We ran MACE-MPA-0 (machine-learned potential) on ordered Cd0.25Zn0.75Se (Pmm2) and found that its average volume per atom is 25.2 Å³ per atom.

When Be1 S2 Zn1 (Pmc21) is calculated with r2SCAN+SOC, the average volume per atom is 16.9 Å³ per atom.

We ran AM05 on wurtzite CdS (P63mc) (-1% uniaxial strain along [0001]) and found that its average volume per atom is 25.0 Å³ per atom. In the lab, unstrained CdS (P63mc) shows a volume of 25.12 Å³/atom (diffraction).

When Mg1 P1 Zr3 (Pm-3m) is calculated with hybrid DFT (HSE06), the average volume per atom is 23.4 Å³ per atom.

When Hf1 Ni1 P1 (P-6m2) is calculated with DFT (r2SCAN), the average volume per atom is 14.3 Å³ per atom.

When ordered BeS0.2Te0.8 (R3m) (+1% biaxial strain in the (10-10) plane) is calculated with hybrid DFT (HSE06), the average volume per atom is 21.0 Å³ per atom.

When NbMnRuIr (F-43m) (+0.5% biaxial strain in the (111) plane) is calculated with hybrid DFT (HSE06), the average volume per atom is 15.1 Å³ per atom.

We ran DFT (PBEsol) on C1 Si1 (Pnnm) (at 9 GPa) and found that its average volume per atom is 10.4 Å³ per atom. Measurements on C1 Si1 (24-layer polytype, R3m) at ambient pressure find a volume of 10.37 Å³/atom (diffraction).